Formula, Symmetry, Case, Functional, Remark, Highest zone-center phonon [cm⁻¹], experimental value
SnPbGe3Si3, Pm, -2% biaxial strain in the (001) plane, PET-OMAD-S (machine-learned potential), without LO-TO splitting, 391, -
CaTlO6I, No. 149, -, GGA-PBEsol, without LO-TO splitting, 671, -
AgAuCdGeTe4, No. 82, -, PET-MAD-S 1.6 (machine-learned potential), without LO-TO splitting, 202, -
NaHgPS4, No. 82, -, r²SCAN, without LO-TO splitting, 537, -
MoIr, No. 123, -, HSEsol, without LO-TO splitting, 172, -
BiNbO4, No. 15, -, HSE, without LO-TO splitting, 775, "BiNbO4 (Pnna): highest zone-centre phonon 894 cm⁻¹ (powder, Raman scattering at room temperature)"
Ag2ZnGeS2Te2, No. 42, using the Ag2ZnSnS2Te2 cell parameters, PET-OMAD-S (machine-learned potential), without LO-TO splitting, 284, -
Cu5Bi, No. 12, -, GGA-PBEsol, without LO-TO splitting, 217, -
WNi6Zn, P4/mmm, "+2% biaxial strain in the (001) plane, other dimensions held", GGA-PBEsol, without LO-TO splitting, 264, -
GeSiC, No. 44, +1.5% uniaxial deformation along [100], r²SCAN, without LO-TO splitting, 679, -
AlSeCl7, No. 1, external pressure of 2 GPa, rVV10, without LO-TO splitting, 522, -
cubic RbMgCl3, -, -0.5% (110) biaxial strain, HSE, without LO-TO splitting, 260, -
RbAgSe, P4/nmm, -, GGA-PBEsol, without LO-TO splitting, 138, -
CdZrNi2, No. 123, -, HSE, without LO-TO splitting, 217, -
ZrIr2Zn, P4/mmm, -0.75% biaxial strain in the (110) plane, r²SCAN, without LO-TO splitting, 228, -
Cd2SSe, No. 31, -, r²SCAN, without LO-TO splitting, 275, -
Ti3Pb, No. 63, -, GGA-PBEsol, without LO-TO splitting, 270, -
Cs2PbCl2At2, No. 139, -, GGA-PBEsol, without LO-TO splitting, 132, -
Li4RaSb2, R-3m, +0.5% biaxial strain in the (0001) plane, PET-MAD-S 1.6 (machine-learned potential), without LO-TO splitting, 352, -
Y3C2, R-3m, -, BEEF-vdW, without LO-TO splitting, 517, -
Ti2ZnGa, No. 123, -, GGA-PBEsol, without LO-TO splitting, 321, -
Au5BiF8, No. 12, -, GGA-PBEsol, without LO-TO splitting, 549, -
Ru3GeSi2, P4/mmm, -, GGA-PBEsol, without LO-TO splitting, 450, -
Ta3Mn2, R-3m, -, GGA-PBEsol, without LO-TO splitting, 255, -